DFT results

ordered In0.5Ga0.5YN2 (#111), In_Ga^{×}, 32-atom host supercell by DFT (PBE) => theoretical widest gap near the Fermi level 0.501 eV, theoretical gap between filled and empty levels 0.501 eV
ordered Ge0.5Si0.5O2 (#65), Sb_Si, 1 of 4 replaced by DFT-LDA => theoretical widest gap near the Fermi level 1.207 eV, theoretical gap between filled and empty levels 0.000 eV
InAlO3 (#155), H_i^{×}, 40-atom host supercell by PBEsol+D3(BJ) => theoretical widest gap near the Fermi level 2.482 eV, theoretical gap between filled and empty levels 0.000 eV
zinc orthosilicate-II, B_Si, 1 of 4 replaced by HSE06 hybrid DFT => theoretical widest gap near the Fermi level 3.341 eV, theoretical gap between filled and empty levels 0.665 eV, net spin moment of the cell 1 μB, largest spin moment on one atom 0.206 μB [lab value: undoped Zn2SiO4 (willemite, R-3): band gap = 5.4 eV]
La2Pt2O7 (Fd-3m), Bi substituting for La, 1 in 8 by HSE06@PBE => theoretical widest gap near the Fermi level 2.099 eV, theoretical gap between filled and empty levels 2.099 eV
ordered Si0.5Ge0.5 (#1), Ge_Si^{×} (site 1 of 5), 30-atom host supercell by B3LYP (remark: doubtful: the step to a band edge, which was taken from another method's bands, may not hold here) => theoretical widest gap near the Fermi level 1.607 eV, theoretical gap between filled and empty levels 1.607 eV [lab value: Si0.5Ge0.5 (alloy, amorphous): optical gap = 1.45 eV (film, hydrogenated a-Si,Ge:H, about 50 at.% Ge, glow discharge, Tauc plot)]
trisodium arsenide (#194) by rSCAN => theoretical widest gap near the Fermi level 0.567 eV, theoretical gap between filled and empty levels 0.567 eV
YLuF6 (P2/m) by DFT (PBE) => theoretical widest gap near the Fermi level 6.976 eV, theoretical gap between filled and empty levels 6.976 eV
ordered InGa0.5Al0.5O3 (#146), Ga_In^{×} (site 1 of 2), 40-atom host supercell by HSE06@PBE => theoretical widest gap near the Fermi level 3.777 eV, theoretical gap between filled and empty levels 3.777 eV
Li2TaNbO6 (R3), Re substituting for Ta, 1 in 4 by DFT (PBE) => theoretical widest gap near the Fermi level 1.932 eV, theoretical gap between filled and empty levels 0.000 eV
HfGeSi4N8 (#82) by DFT (PBEsol) => theoretical widest gap near the Fermi level 2.497 eV, theoretical gap between filled and empty levels 2.497 eV
Si3Ge5 (P3m1) by DFT (PBE) => theoretical widest gap near the Fermi level 0.209 eV, theoretical gap between filled and empty levels 0.209 eV
K2Ag2SiGeO6 (C2), Zn substituting for Ag (site 2 of 2), 1 in 6 by DFT (PBEsol) => theoretical widest gap near the Fermi level 1.063 eV, theoretical gap between filled and empty levels 0.000 eV
Ba2SrSn3O9 (P-3m1), Cl substituting for O (4-fold site), 1 in 18 by mBJ => theoretical widest gap near the Fermi level 1.529 eV, theoretical gap between filled and empty levels 0.000 eV
In2GaAlP4 (P-4m2) by DFT (PBEsol) => theoretical widest gap near the Fermi level 1.261 eV, theoretical gap between filled and empty levels 1.261 eV [lab value: Al0.25Ga0.25In0.5P (alloy, F-43m): band gap = 2.25 eV (disordered alloy, at direct-indirect crossover composition)]
Al4SbPAs2 (Pm) by vdW-DF-C09 => theoretical widest gap near the Fermi level 0.920 eV, theoretical gap between filled and empty levels 0.920 eV
aluminium oxide (#160), V_O^{×} (site 1 of 3), 35-atom host supercell by HSE06 hybrid DFT => theoretical widest gap near the Fermi level 4.637 eV, theoretical gap between filled and empty levels 4.637 eV [lab value: undoped Al2O3 (α (sapphire), R-3c): band gap = 8.8 eV]
ordered In0.5Ga0.5N (#166), Ge_In, 1 of 7 replaced by DFT (PBE) => theoretical widest gap near the Fermi level 0.389 eV, theoretical gap between filled and empty levels 0.000 eV [lab value: In0.5Ga0.5N (alloy, wurtzite, P63mc): band gap = 1.75 eV (film, 295 K, optical absorption)]
ordered K0.5Na0.5I (#166), K_Na^{×}, 28-atom host supercell by HSE06@PBE => theoretical widest gap near the Fermi level 4.807 eV, theoretical gap between filled and empty levels 4.807 eV
ordered ZnS0.5Te0.5 (#160), Bi_Te, 1 of 7 replaced by optB88-vdW => theoretical widest gap near the Fermi level 0.240 eV, theoretical gap between filled and empty levels 0.000 eV [lab value: undoped ZnS0.5Te0.5 (alloy): band gap = 2.36 eV]
Ga7AlN8 (Cm), C substituting for N (site 2 of 8), 6.25% C by DFT (PBEsol) => theoretical widest gap near the Fermi level 1.766 eV, theoretical gap between filled and empty levels 0.000 eV
Pb2CuTeO6 (#87), N_O (1-fold site), 1 of 30 replaced by DFT (PBEsol) (remark: doubtful: the moment doesn't fit the electron count, so bands are partly filled on this k-mesh) => theoretical widest gap near the Fermi level 0.828 eV, theoretical gap between filled and empty levels 0.000 eV
ordered Hf0.25Zr0.25Ti0.5O2 (#6), Zr_Ti^{×} (site 1 of 2), 24-atom host supercell by PBE0 => theoretical widest gap near the Fermi level 5.636 eV, theoretical gap between filled and empty levels 5.636 eV
cubic argentous oxide, P_O, 1 of 8 replaced by LAK => theoretical widest gap near the Fermi level 0.502 eV, theoretical gap between filled and empty levels 0.000 eV [lab value: Ag2O (Pn-3m): band gap = 1.46 eV (p-type)]